MnP-type palladium monogermanide | DFT (PBEsol) | mean atomic volume: 15.8 Å3/atom [experimental value: volume 15.75 Å³/atom (diffraction)]
cadmium antimonide (CdSb) in Pbca, no. 61 | r2SCAN meta-GGA | mean atomic volume: 29.5 Å3/atom [experimental value: volume 28.46 Å³/atom (diffraction)]
L12 AuAg3 in Pm-3m | PET-OMAD-S (machine-learned potential) | mean atomic volume: 16.6 Å3/atom
Cd3 Mg3 S8 Se4 Zn6 in Cm, no. 8 | PET-MAD-S 1.6 (machine-learned potential) | mean atomic volume: 22.8 Å3/atom
Al1 In1 O3 in R3c, no. 161 | PW91 | mean atomic volume: 10.6 Å3/atom
face-centered cubic aluminum | TPSS | mean atomic volume: 16.1 Å3/atom [experimental value: volume 16.41 Å³/atom (diffraction)]
manganese disulfide (MnS2) in P-1, no. 2 | PBE+D3(BJ) | mean atomic volume: 15.6 Å3/atom [experimental value: MnS2 (Pa-3): volume 18.76 Å³/atom (diffraction)]
Cd1 O6 Pb1 S2 in Pm, no. 6 | DFT (PBEsol) | mean atomic volume: 13.5 Å3/atom
3R-MoSe2 in R3m | PBE+D3(BJ) | mean atomic volume: 19.6 Å3/atom
zirconium titanate (ZrTiO4) in I-4m2, no. 119 | DFT (PBEsol) | mean atomic volume: 12.8 Å3/atom
KHg2 in Imma | DFT (PBEsol) | mean atomic volume: 30.0 Å3/atom [experimental value: volume 30.55 Å³/atom (diffraction)]
Co1 Pt1 Si4 in R-3m, no. 166 | MACE-MPA-0 (machine-learned potential) | mean atomic volume: 14.6 Å3/atom
Ag1 Mg1 Pt1 in Imma, no. 74 | MACE-MPA-0 (machine-learned potential) | mean atomic volume: 18.5 Å3/atom
diamond-cubic germanium | DFT (PBEsol) | mean atomic volume: 23.2 Å3/atom [experimental value: volume 22.63 Å³/atom (diffraction)]
HgIn2S4 in Fd-3m | PET-OMAD-S (machine-learned potential) | mean atomic volume: 23.0 Å3/atom [experimental value: volume 22.57 Å³/atom (diffraction)]
Ge1 N2 O1 Si1 in Cc, no. 9 | SevenNet-l3i5 (machine-learned potential) | mean atomic volume: 13.1 Å3/atom